Calculated properties

hexagonal MoVS2Se2 in P-6m2, neutral interstitial H atom, 24-site supercell, all Δμ = 0 relative to the elemental phases | PBE+D3(BJ) | defect formation energy -0.1 eV
trigonal Al2NP in P3m1, (11-20) slab, 15.7 Å thick | PW91 (remark: doubtful: it includes the strain energy of another functional's geometry) | surface energy 0.2 J/m2
rhombohedral indium aluminum nitride InAlN2 in R3m, (11-20) slab, 5.0 Å thick | MACE-MPA-0 (machine-learned potential) | surface energy 1.5 J/m2
tetragonal lead aluminum niobium oxide Pb2AlNbO6 in P4/mmm, neutral O vacancy defect (next to 1 Al and 1 Nb), 30-site supercell, all Δμ = 0 relative to the elemental phases | PBEsol | defect formation energy 5.2 eV
rhombohedral diindium trioxide, Ce on the In site, site fraction 1/12 | PBEsol0 (remark: doubtful: the moment doesn't fit the electron count, so bands are partly filled on this k-mesh) | calculated widest gap near the Fermi level 2.503 eV | calculated gap between filled and empty levels 0.000 eV | net spin moment of the cell 0.774 μB | largest spin moment on one atom 0.765 μB; vs measured: undoped In2O3 (corundum (α), R-3c): optical gap 3.7 eV
fcc scandium, (111) slab, 8.1 Å thick | r²SCAN | work function 3.7 eV; vs measured: Sc (hcp, P63/mmc): work function 3.5 eV
zinc-blende aluminum monophosphide, (110) slab, 7.8 Å thick | PBE | mean distance to the nearest neighbour 2.346 Å | distance between the film's outermost nuclei 6.227 Å | shortest distance between two atoms 2.337 Å
orthorhombic Ag3Sn, (100) slab, 9.8 Å thick | LDA (VWN) (remark: doubtful: it includes the strain energy of another functional's geometry) | surface energy 0.9 J/m2
monoclinic manganese iron tantalum oxide MnFeTa2O8 in Cm | PBE (remark: doubtful) | density of states within about 0.4 eV of the Fermi level 0.262 states/eV per atom | spin polarisation near the Fermi level -22.49 %
monoclinic aluminum gallium antimonide Al5GaSb6 in Cm, (010) slab, 19.8 Å thick | PBE | ionization energy 4.7 eV
HfMoO5 in Cm | PBEsol | energy of formation -2.6 eV/atom
tetragonal aluminum orthotantalate in I4_1md, (110) slab, 6.9 Å thick | PBEsol | electron affinity 4.6 eV
cubic BaSrTiZrO6 in F-43m, Ta on the Ti site, site fraction 1/4 | SevenNet-l3i5 (machine-learned potential) | substitution energy 0.4 eV
Cs2InBiBr6 in Fm-3m | PBE | calculated band gap 0.9 eV
rhombohedral scandium indium oxide ScIn3O6 in R3, neutral In vacancy defect (site 3 of 3), supercell size: 30 atoms | PBE | mean outward shift of the defect site's first shell of neighbours 0.235 Å | largest shift of a host atom 0.285 Å
rhombohedral calcium carbodiimide in R-3m, neutral interstitial Cu atom, 52-site supercell, all Δμ = 0 relative to the elemental phases | PBE (remark: doubtful: it includes the strain energy of another functional's geometry) | defect formation energy 3.8 eV
cubic molybdenum manganese silicide MoMn2Si in Fm-3m, neutral Si vacancy defect, 32-site supercell, all Δμ = 0 relative to the elemental phases | PET-OMat-S (machine-learned potential) | defect formation energy 3.9 eV
monoclinic Mo2S3Se in Pm, ultrathin sheet, 1 layer thick | LDA+SOC (remark: doubtful) | electron affinity 4.2 eV
trigonal C2Si in P3m1, (11-20) slab, 5.9 Å thick | SCAN | ionization energy 5.2 eV
Ti in Fm-3m, (110) surface, 11.5 Å film | r²SCAN | calculated band gap 0.0 eV; vs measured: bulk Ti (P63/mmc): band gap 0 eV (a metal, no gap)
monoclinic calcium magnesium tungsten oxide CaMg2WO6 in P2_1/c | PBEsol | mean electron mass 0.96 m_e
orthorhombic tridymite (silicon(IV) oxide) in C222_1, (110) slab, 4.4 Å thick | rigid-ion Morse (force field) | surface energy 1.3 J/m2; vs measured: SiO2 (amorphous): mean surface energy 0.259 J/m² (296 K, surface in air, HF solution calorimetry)
zinc-blende InSb in F-43m, (110) surface, 11.7 Å film | PBE+D3 | electron affinity 3.8 eV; vs measured: electron affinity 4.59 eV (single crystal, (110) face, photoelectric threshold minus gap)
monoclinic tantalum niobium vanadium carbide TaNb3V2C6 in C2/m | SevenNet-0 (machine-learned potential) | shear modulus (Hill average) 100.7 GPa | Young's modulus (Hill average) 271.4 GPa